Computed values

We ran evGW0@PBEsol on ZrSn2O6 (space group P-31m) and found that its calculated minimum direct energy gap is 5.046 eV. We ran r2SCAN meta-GGA on Sr3LaRuZnO8 (space group No. 38) and found that its lattice parameter a is 5.568 Å, its unit-cell parameter b is 5.548 Å, its lattice constant c is 12.59 Å, its crystallographic density D_x is 5.944 g/cm3, its mean nearest-neighbor separation is 2.114 Å and its distance from oxygen to the closest atom in its first coordination shell is 1.919 Å. When TiNi7 (space group No. 187) is calculated with r2SCAN meta-GGA (remark: doubtful), the lowest zone-center optical phonon frequency (negative if imaginary) is 135.2 cm^-1. Experiment gives U3Si (Pm-3m) a volume of 20.52 Å³/atom (diffraction). When cubic triuranium silicide is calculated with r2SCAN meta-GGA, the atomic volume is 19 Å^3/atom. When Ni7Sb (space group No. 225) is calculated with DFT (PBEsol), the net magnetization is 0.2 Bohr magnetons per atom. We ran DFT-LDA on Pb4Zr3O10 (space group I4/mmm) and found that its average electron effective mass is 0.40 m0. We ran DFT (PBEsol) on In2Al2BP5 (space group No. 8) (+2.4% biaxial strain in the (010) plane) and found that its atomic volume is 21 Å^3/atom. Measurements on unstrained NpGa3 (Pm-3m) find an ordered moment of 1.56 μB (polycrystal, for Np, 237Np Mössbauer hyperfine field). When NpGa3 (space group P4/mmm) (+2.25% uniaxial strain along [110]) is calculated with r2SCAN meta-GGA (remark: not the ground state), the density of states N(E) averaged over approximately E_F ± 0.4 eV is 0.595 states/eV per atom and the highest spin magnetic moment among all atomic sites is 3.603 μB. We ran r2SCAN meta-GGA on Nb3VO10 (space group No. 1) (-0.8% biaxial strain in the (001) plane) and found that its atomic volume is 11 Å^3/atom. When FrMnBi (space group No. 129) (on the lattice of FrMnSb) is calculated with SCAN0, the net magnetization is 0.0 Bohr magnetons per atom. When AgCdAlTe3 (space group Cm) (+1.6% biaxial strain in the (001) plane) is calculated with DFT-LDA, the average electron effective mass is 0.07 m0. When La2HfN2S2 (space group No. 139) is calculated with B3PW91, the calculated band gap is 2.2 eV.